At the r2SCAN level, NiB in Pnma shows a volume of 7.9 Å³ per atom. As measured, NiB (Cmcm) has a volume of 8.02 Å³/atom (diffraction). According to MACE-MPA-0 (machine-learned potential), tetragonal YMg2Sr in P4/mmm, No. 123 has a volume of 31.5 Å³ per atom. At the PBEsol level, orthorhombic Zn3Hg2S2Te3 in Imm2, No. 44 shows a volume of 26.7 Å³ per atom. According to r2SCAN, VTaNbC3 in I4mm has a volume of 10.6 Å³ per atom. At the HSEsol level, orthorhombic AuNb3Ta2 in Cmmm, No. 65 shows a volume of 17.3 Å³ per atom. According to r2SCAN, zinc-blende beryllium polonide in F-43m, No. 216 has a volume of 25.3 Å³ per atom. At the r2SCAN level, TaV5W4 in P4/mmm shows a volume of 14.7 Å³ per atom. According to r2SCAN, monoclinic Cu3La3Mg3As2P4 in Cm, No. 8 has a volume of 21.2 Å³ per atom. According to HSE06, trigonal NbTa2KRb2O9 in P3m1, No. 156 has a volume of 13.2 Å³ per atom. According to PBEsol, tetragonal Ga2MgGeN4 in I-42m, No. 121 has a volume of 11.6 Å³ per atom. According to r2SCAN+rVV10, monoclinic MoO2Cl2 (molybdenum dichloride dioxide) in Cc, No. 9 has a volume of 20.8 Å³ per atom. According to r2SCAN, CoRuPt2Ni6Al6 in Imm2 has a volume of 12.2 Å³ per atom. At the HSE06 level, monoclinic SnO2 (tin dioxide) in C2/m, No. 12 shows a volume of 12.7 Å³ per atom. Experiment gives SnO2 (P42/mnm) a volume of 11.92 Å³/atom (diffraction). At the PBEsol level, La4AlSbS2 in P2/m shows a volume of 28.3 Å³ per atom. At the r2SCAN level, tetragonal PdTi5 in P4/mmm, No. 123 shows a volume of 16.7 Å³ per atom. According to PET-OMat-S (machine-learned potential), PtAuAl2 in P21/c has a volume of 16.8 Å³ per atom. According to PBEsol, monoclinic RuFeP2 in C2, No. 5 has a volume of 12.4 Å³ per atom. According to r2SCAN, orthorhombic Ni2WSi3 in Pmc2_1, No. 26 has a volume of 12.8 Å³ per atom. At the r2SCAN level, SrSiV2O8 in P-3 shows a volume of 13.4 Å³ per atom. According to r2SCAN, orthorhombic AlGaCu2S4 in Fmm2, No. 42 has a volume of 18.4 Å³ per atom. According to r2SCAN, monoclinic In4GaP2Sb3 in Cm, No. 8 has a volume of 30.1 Å³ per atom. According to HSE06, orthorhombic In5Sb3S3 in Pmm2, No. 25 has a volume of 33.3 Å³ per atom. At the r2SCAN level, monoclinic K2SCl6 in C2/m, No. 12 shows a volume of 25.5 Å³ per atom. At the PET-OMat-S (machine-learned potential) level, Sc6Cu4AlIn in I4/mmm shows a volume of 18.5 Å³ per atom. At the SevenNet-l3i5 (machine-learned potential) level, monoclinic Ag3Rb2KO6 in P2/m, No. 10 shows a volume of 18.2 Å³ per atom. According to r2SCAN+D3(BJ)-ATM, FrLiMgTe2 in I-4m2 has a volume of 34.1 Å³ per atom. At the r2SCANh level, orthorhombic In2Al2PAsSb2 in Amm2, No. 38 shows a volume of 27.7 Å³ per atom. According to r2SCAN, monoclinic TlLa2NaSe4 in P2/m, No. 10 has a volume of 30.8 Å³ per atom. According to HSE06, monoclinic MgBa2O3 in C2/c, No. 15 has a volume of 17.6 Å³ per atom. At the Stillinger-Weber (force field) level, tetragonal ordered Cd0.4Zn0.6Se in I-4m2, No. 119 shows a volume of 24.6 Å³ per atom. At the r2SCAN level, monoclinic Ga3AlN3P in Pm, No. 6 shows a volume of 13.2 Å³ per atom. According to r2SCAN, LaCN2F in Cmcm has a volume of 13.3 Å³ per atom.